Calculated properties

compound & symmetry & case & method & remark & result & observed \\
\hline
monoclinic BaBiO$_3$ & C2/m & +1.5% biaxial strain in the (001) plane & DFT-PBEsol & - & cell volume per atom 17 Å³ per atom & unstrained BaBiO3 (C2/m): volume = 16.42 Å³/atom (diffraction) \\
hexagonal intermetallic Zn$_3$PdGa$_2$Al$_3$ & P$\bar{6}$2m & - & DFT-PBEsol & without LO-TO splitting & ω$_{max}$(Γ) 281 cm^-1 & - \\
Hf6P2As & P-62m & - & HISS+SOC & - & cell volume per atom 18 Å³ per atom & - \\
trigonal Zr$_3$S$_2$Se$_2$Te$_2$ & P3m1 & - & r2SCAN+D3(BJ) & doubtful & unit-cell parameter c 18.90 Å & - \\